When Sn (Fd-3m) is measured, the volume is 34.19 Å³/atom (diffraction). α-elemental tin was studied in GGA-PBEsol, where its volume equals 35.0 Å^3/atom.

Within r2SCAN meta-GGA, Sc3Hf2ZrRu3Ir3 in Imm2 (-2.25% biaxial strain in the (010) plane) is found to have a volume of 16.4 Å^3/atom.

WNbTe4 in Cmm2 was studied in rev-vdW-DF2, where its volume equals 26.2 Å^3/atom.

ZrSnPt3Se10 in P3m1 was studied in r2SCAN+D3(BJ), where its volume equals 22.8 Å^3/atom.